First-principles data

wolframite-type GaTaO$_4$ (No. 13), (001)-oriented surface, 9.9 Å film; DFT-HSE06; theoretical lowest direct bandgap: 4.577 eV
TiV$_2$, (110) surface slab, about 9 Å thick, with Zr for the outermost Ti; DFT-PBEsol; DOS near E$_F$ (about ±0.2 eV): 1.634 states/eV per atom
NbSe$_2$ (No. 187), Pb on the Nb site (site 3 of 3), 1 in 12; r²SCAN+D3(BJ); DOS near E$_F$ (about ±0.4 eV): 0.668 states/eV per atom
Al$_3$PAs$_2$ (No. 186), (10$\bar{1}$0)-oriented surface, 10.3 Å film; DFT-PBEsol; theoretical band-gap energy: 1.4 eV
Ag$_2$AlBO$_4$ (No. 82); optPBE-vdW; electron effective mass: 0.40 m_e
KNa$_2$P (No. 59), (100)-oriented surface, 14.7 Å film; DFT-PBEsol; electron affinity (EA): 3.0 eV
Sr$_4$Ag (No. 43), (010)-oriented surface, 11.3 Å film; MS-PBEl (remark: doubtful: it includes the strain energy of another functional's geometry); surface energy per unit area: 0.4 J/m^2
Ti$_4$WRu$_3$ (No. 123), (110)-oriented surface, 4.3 Å film; PET-MAD-S 1.6 (machine-learned potential); surface energy per unit area: 2.6 J/m^2
YZr$_2$Ga (No. 63), (010)-oriented surface, 10.3 Å film; DFT-HSE06 (remark: doubtful: it includes the strain energy of another functional's geometry); surface energy per unit area: 0.9 J/m^2
LuCuSrSe3 (Cmcm); DFT-PBEsol; mass per unit volume: 6.826 g/cc; mean NN distance: 2.594 Å; lattice parameter a: 3.995 Å; b: 13.32 Å; unit-cell edge length c: 10.30 Å; Sr–neighbour distance averaged over the 6 closest atoms: 3.113 Å; vs lab value: a = 4.05, b = 13.457, c = 10.402 Å (on the paper's own axes)
Sr$_2$ZrO$_4$ (No. 55), P on the O site (5-fold site), 1 in 16; HISS; theoretical largest gap near E$_F$: 2.122 eV; theoretical occupied-unoccupied gap: 2.122 eV; total magnetic moment per cell: 1 μB; maximum spin magnetic moment on a single atom: 0.571 μB
SrNi$_2$In$_2$, (001) surface slab, about 10 Å thick (on the ordered crystal's own axes), with Al for the outermost In; mBEEF; DOS near E$_F$ (about ±0.2 eV): 0.710 states/eV per atom
CdZnTe$_2$ (No. 1); DFT-r2SCAN; lattice parameter a: 4.452 Å; b: 7.362 Å; unit-cell edge length c: 11.85 Å
MgBe$_2$Se$_3$ (No. 9), S on the Se site (next to 3 Be and 1 Mg), 4.17% S; DFT-HSE06 (remark: doubtful: the cell may not be fully relaxed); lattice parameter a: 6.588 Å; b: 11.54 Å; unit-cell edge length c: 6.536 Å; lattice volume change on a per-atom basis: -0.888 %
Cs$_2$Rb$_2$OBr$_2$ (No. 139); DFT-r2SCAN; formation energy from the elements: -1.7 eV atom⁻¹
PtAgO$_2$ (No. 12), (110)-oriented surface, 8.8 Å film; DFT-HSE06 (remark: doubtful: it includes the strain energy of another functional's geometry); surface energy per unit area: 2.0 J/m^2
Ag3Hg2In3Se8 (P-4); DFT (LDA) (remark: doubtful: it includes the strain energy of another functional's geometry); formation energy from the elements: -0.3 eV atom⁻¹
Sb$_6$Se$_4$Te$_5$ (No. 12), nanosheet, 1 layer; HISS; theoretical band-gap energy: 0.8 eV
HfNbV2C4 (R3m), B substituting for C (site 8 of 8), 12.5% B; r²SCAN+D3(BJ); DOS near E$_F$ (about ±0.4 eV): 0.392 states/eV per atom
CaZrFe$_4$Si$_4$ (No. 123), neutral Zr-site vacancy, 40-atom cell; HSE12s (remark: doubtful); DOS near E$_F$ (about ±0.4 eV): 0.298 states/eV per atom; total magnetic moment per cell: 42.14 μB
Mg$_2$YAg (No. 216), neutral interstitial C, 32-atom cell; MS-PBEl; DOS near E$_F$ (about ±0.4 eV): 0.505 states/eV per atom
Sn2BiSbTe5 (Cm); PET-OMat-S (machine-learned potential); average volume per atom: 36 Å3/atom
Sn$_2$Ge$_2$S$_3$Se$_5$ (No. 156), neutral Ge-site vacancy (next to 6 Se), 36-atom cell; optB88-vdW; theoretical occupied-unoccupied gap: 0.039 eV
HfPdSi (No. 157), neutral Si-site vacancy (next to 3 Hf and 6 Pd), 27-atom cell, from the pure elements; r²SCAN+rVV10+SOC; formation energy E$_f$: 1.7 eV